[PET-MAD-S 1.6 (machine-learned potential)] InBP₂ (P4̄m2, #115): volume = 18 Å³/atom
[SevenNet-0 (machine-learned potential)] Zr₂Hf₃N₅ (C2/m, #12), -0.8% axial strain in the [001] direction: volume = 12 Å³/atom
[PBEsol] GaAu₆Si₂ (P6̄2m, #189): volume = 16 Å³/atom
[r2SCAN] AuCu3InBi (P-6m2): volume = 18 Å³/atom
[GFN1-xTB (tight binding)] Bi₂Te₂Se (R3m, #160), -0.8% axial strain in the [11̄00] direction: volume = 29 Å³/atom
[Stillinger-Weber (force field)] Hg₃SSeTe (P3m1, #156): volume = 29 Å³/atom
[PBE] Sc3CuS3Te2 (P-62m): volume = 33 Å³/atom
[PBE] MoWN₂ (P3̄m1, #164), biaxial ε_∥ = +2%, (0001) plane: volume = 10 Å³/atom
[PBE] InCuS (Cmme): volume = 29 Å³/atom
[PBE] SrB6 (Pm-3m): volume = 11 Å³/atom
[GFN1-xTB (tight binding)] silicon carbide (P3m1, #156) (remark: doubtful: it relaxed to a cell whose proportions differ from the given one's by over 8%): volume = 12 Å³/atom; vs measured: SiC (24-layer polytype, R3m): volume = 10.37 Å³/atom (diffraction)
[r2SCAN] MgSc₂ (P6₃/mmc, #194): volume = 24 Å³/atom